Calculations on CrB (chromium monoboride) (Cmcm, No. 63) with r²SCAN yield a volume of 8.2 Å³/atom. Experiment gives it a volume of 8.50 Å³/atom (diffraction). Calculations on PdNiSi (P63/mmc) with revPBE yield a volume of 13.0 Å³/atom.